Computed values

An isolated sheet of Sb₂SSeTe was studied in MS2 (remark: doubtful), where its electron affinity equals 4.39 eV.

A neutral C vacancy (site 1 of 2) in Zr5Al2C3 (space group C2/m) (30-atom cell, from the pure elements) was studied in GGA-PBEsol, where its defect formation energy equals 2.61 eV.

Substitutional As on the O site (next to 2 Ti) in tetragonal Sr$_{2}$TiNbO$_{6}$ (space group #123) (8.33% As) was studied in GGA-PBE, where its lattice constant a equals 5.664 Å, its lattice constant c equals 4.332 Å, its mean distance from the doped site to its 2 nearest neighbours equals 2.369 Å and its change in volume per atom equals 8.194 %.

When AuSn (P63/mmc) is measured, the volume is 22.35 Å³/atom (diffraction). δ-AuSn (space group #194) was studied in PET-OMat-S (machine-learned potential), where its volume equals 23.9 Å³ per atom.

The (0001) surface of ZrTi3 (space group P63/mmc) (9.4 Å film) was studied in rev-vdW-DF2, where its work function equals 4.54 eV.

Within HSE06@PBE, the (100) facet of tetragonal Ga$_{2}$AlSbAs$_{2}$ (space group #119) (8.2 Å film) is found to have an ionization potential of 5.09 eV.

Within TPSS, monoclinic Au$_{4}$Pb$_{2}$AsP$_{2}$Sb (space group #8) (remark: doubtful: it includes the strain energy of another functional's geometry) is found to have an energy of formation of 0.08 eV per atom.

rhombohedral Zr$_{4}$O$_{4}$TeS$_{3}$ (space group #146) was studied in GGA-PBE, where its volume equals 16.6 Å³ per atom.

A 2D form of trigonal TlGaSSe (space group #156) (2 layers) was studied in PBEsol+D3 (remark: doubtful), where its ionization potential equals 4.72 eV.

Within GGA-PBE, a 2D form of TiSn$_{3}$S$_{7}$Se is found to have an electron affinity of 5.95 eV.

The (10$\bar{1}$0) facet of hexagonal ScHfSi (space group #194) (16.1 Å film) was studied in GGA-PBEsol, where its calculated band gap equals 0.00 eV.

A neutral Ti monovacancy in rhombohedral Ti$_{2}$Zr$_{3}$Al (space group #155) (24-atom cell, from the pure elements) was studied in PET-OMat-S (machine-learned potential), where its defect formation energy equals 1.66 eV.